Calculated properties

## La₂NiVO₆ (R3̄)
DFT (r2SCAN) results
largest single-site spin moment (m_max): 1.641 Bohr magnetons

## AgCoI₄ (C2)
SOGGA11 results
largest single-site spin moment (m_max): 2.274 Bohr magnetons

## Co2PdSiO4 (Fmm2), +3% biaxial strain in the (001) plane, other dimensions held
hybrid DFT (HSE06) results
largest single-site spin moment (m_max): 2.658 Bohr magnetons

## NiCo₂HfO₆ (R3), +2.4% isotropic strain within the (0001) plane
PBEsol+U results
remark: doubtful: the cells may be in different spin or electronic states, so their differences needn't come from the stated change
largest single-site spin moment (m_max): 2.978 Bohr magnetons

## Ba₂MnP₂O₈ (C2/m), +1.6% isotropic strain within the (001) plane
DFT (PBEsol) results
largest single-site spin moment (m_max): 4.202 Bohr magnetons
E_strain: 3.590 meV per atom
⟨σ_∥⟩ (tension positive): 2.159 GPa

## VGaF₃ (Pm3̄m)
DFT (r2SCAN) results
largest single-site spin moment (m_max): 2.377 Bohr magnetons

## MnGe₄Se₅ (Immm)
hybrid DFT (HSE06) results
largest single-site spin moment (m_max): 4.514 Bohr magnetons

## FeZn₃O₄ (Amm2), up-up-down spin configuration
PBEsol+U results
largest single-site spin moment (m_max): 3.750 Bohr magnetons
ΔE vs. the FM-start solution: -7.097 meV per Fe atom

## CuV3O8 (C2/m), +1% biaxial strain in the (010) plane
hybrid DFT (HSE06) results
remark: doubtful
largest single-site spin moment (m_max): 0.957 Bohr magnetons

## PbCrF6 (R-3)
hybrid DFT (HSE06) results
largest single-site spin moment (m_max): 1.971 Bohr magnetons

## Na₂HgMnCl₆ (R3), ↑↓↑↓ spin stacking of (0001) planes
hybrid DFT (HSE06) results
largest single-site spin moment (m_max): 4.567 Bohr magnetons

## Rb₂VF₄ (I4/mmm), all spins aligned parallel
DFT (r2SCAN) results
largest single-site spin moment (m_max): 2.259 Bohr magnetons

## TlNiInF₆ (P312)
SCAN+rVV10 results
largest single-site spin moment (m_max): 1.760 Bohr magnetons

## Mn₂VS₄ (C2/m)
hybrid DFT (HSE06) results
largest single-site spin moment (m_max): 3.845 Bohr magnetons

## Cs₃MnO₄ (I4̄2m)
PBEsol+SOC results
largest single-site spin moment (m_max): 1.573 Bohr magnetons
largest absolute orbital contribution to an atom's magnetic moment: 0.035 Bohr magnetons

## Ta₂MnSe₄ (C2/m), up-up-down spin configuration
DFT-LDA results
largest single-site spin moment (m_max): 3.820 Bohr magnetons
relative total energy (ferromagnetic start = 0): -50.20 meV per Mn atom

## RbRuO₃ (P2₁/c), fixed KRuO₃ cell
hybrid DFT (HSE06) results
remark: doubtful
largest single-site spin moment (m_max): 0.654 Bohr magnetons

## MnGe₂SeTe₂ (I4/mmm)
SOGGA11 results
remark: not the ground state
largest single-site spin moment (m_max): 4.442 Bohr magnetons

## Li2NiO2 (P-3m1), spins up-up-down
PBEsol+U results
largest single-site spin moment (m_max): 1.730 Bohr magnetons
magnetic energy difference E − E(FM start): 9.328 meV per Ni atom

## C12H36Cl12O6S6Tc3 (P-1), at 3 GPa
r2SCAN+rVV10 results
largest single-site spin moment (m_max): 2.182 Bohr magnetons

## weberite-type Gd₃NbO₇ (C222₁)
DFT (r2SCAN) results
largest single-site spin moment (m_max): 6.750 Bohr magnetons

## inverse Heusler Mn₂CoAl
MVS results
largest single-site spin moment (m_max): 3.522 Bohr magnetons

## SrMg2NiF8 (P2/m), spins parallel
DFT (r2SCAN) results
largest single-site spin moment (m_max): 1.731 Bohr magnetons

## Pb₃NiO₄ (R3̄c)
GAM results
largest single-site spin moment (m_max): 1.279 Bohr magnetons

## Ba₂MnZnO₂SeS (P3m1), ↑↓↑↓ spin stacking of (0001) planes
DFT (PBEsol) results
largest single-site spin moment (m_max): 4.199 Bohr magnetons
E − E_FM (FM-initialized reference): -0.11 meV per Mn atom

## UMo6S8 (R-3), +3% biaxial strain in the (10-10) plane
DFT (PBEsol) results
remark: doubtful: the result may have an error that comes from the set-up or the analysis
largest single-site spin moment (m_max): 2.078 Bohr magnetons

## Pd₉NiAg₂ (P4/mmm), -2% isotropic strain within the (001) plane
DFT (r2SCAN) results
remark: doubtful: the k-mesh, or the interpolation on it, may be too coarse
largest single-site spin moment (m_max): 1.061 Bohr magnetons

## CuRhF₆ (R3̄)
DFT (PBEsol) results
largest single-site spin moment (m_max): 0.756 Bohr magnetons

## Mg₂MnTeO₆ (P1), spiral magnetic structure, 120° turn angle
DFT (PBEsol) results
largest single-site spin moment (m_max): 4.343 Bohr magnetons
relative total energy (ferromagnetic start = 0): -27.32 meV per Mn atom

## 2H delafossite CuCrO₂, ↑↓↑↓ spin order
hybrid DFT (HSE06) results
largest single-site spin moment (m_max): 2.893 Bohr magnetons
expt.: CuCrO2 (R-3m): ordered moment = 2.8 μB (single crystal, for Cr, 5 K, neutron diffraction)

## CrOCl, 2D sheet
DFT (PBEsol) results
largest single-site spin moment (m_max): 2.389 Bohr magnetons

## Cs₂LiMnH₆ (P3̄m1)
MS-B86bl results
largest single-site spin moment (m_max): 2.022 Bohr magnetons